First-principles data

GLLB-SC run on W4SeTe7 [Pm] finished: electron effective mass m* = 0.55 m_e
DFT-PBE run on BiCsO2 [P4mm] (remark: doubtful: it includes the strain energy of another functional's geometry) finished: formation energy = -1.06 eV/atom
DFT (LDA) run on Ni2Ge [P6_3/mmc] finished: density of states within about 0.2 eV of the Fermi energy = 0.601 states/eV per atom
MACE-MPA-0+D3(BJ) (machine-learned potential) run on MgSn3Zn2O6 [Pm], -1.5% biaxial strain in the (001) plane finished: elastic strain energy = 2.176 meV per atom, avg. in-plane stress (+ = tension) = -1.526 GPa
PW91 run on NaCl-type BaS, +2% uniaxial strain along [110], other dimensions held (remark: without LO-TO splitting) finished: top zone-centre optical mode = 141 cm⁻¹; vs measured: unstrained BaS (Fm-3m): highest zone-centre phonon 150 cm⁻¹ (infrared reflection TO mode)
DFT-PBEsol run on AlInO3 [R3], +1.5% biaxial strain in the (0001) plane finished: electron effective mass m* = 0.26 m_e
DFT-PBEsol run on MnAu2 [I4/mmm] finished: net spin moment = 1.33 Bohr magnetons per atom; vs measured: saturation moment per atom 1.16 μB (tetragonal, in a saturating field, field-induced ferromagnetic state, extrapolated to infinite field and 0 K, magnetization)
DFT-PBEsol run on RuHfSr2O6 [I4/m], +2.4% uniaxial strain along [100] finished: net spin moment = 0.20 Bohr magnetons per atom